First-principles data

GW (G₀W₀@r2SCAN) predicts that ZnGa2TeS3 [P1] (start: r²SCAN) has a calculated energy band gap of 3.02 eV.

DFT-HSE06 predicts that BeSO4 [R-3] has a calculated energy band gap of 8.87 eV.

r2SCAN+D4 predicts that monoclinic LaSb3S6 [P2_1/m] has a calculated energy band gap of 1.17 eV.

HSE06 with spin-orbit coupling predicts that NaBiS2 [R-3m] has a calculated energy band gap of 1.49 eV. When NaBiS2 (alloy, Fm-3m) is measured, the band gap is 1.4 eV (nanostructure, optical absorption).

DD-r2SCANH with spin-orbit coupling predicts that defect chalcopyrite mercury gallium sulfide has a calculated energy band gap of 3.01 eV. In the lab, HgGa2S4 (I-4) shows a band gap of 2.84 eV (300 K, same data interpreted as direct gap, unpolarized, optical measurements).

HSEsol gives triclinic thorium diphosphate [P-1] a calculated energy band gap of 7.40 eV.

DFT-r2SCAN predicts that orthorhombic Pd2IrAsTe2 [Pnma] has a calculated energy band gap of 0.00 eV.

DFT-HSE06 predicts that cubic LiMgNiSb [F-43m] has a calculated energy band gap of 0.00 eV.

DD-r2SCANH with spin-orbit coupling gives orthorhombic antimony sesquioxide [Pccn] a calculated energy band gap of 3.92 eV. As measured, it has a band gap of 3.32 eV (powder, UV-Vis diffuse reflectance).

DD-r2SCANH with spin-orbit coupling predicts that NaY5W12O32 [P2/m] has a calculated energy band gap of 2.98 eV.

DFT-HSE06 gives trigonal Ge2TeO6 [P31m] a calculated energy band gap of 3.17 eV.

PBE0 gives rhombohedral MgGa2GeO6 [R3] a calculated energy band gap of 5.59 eV.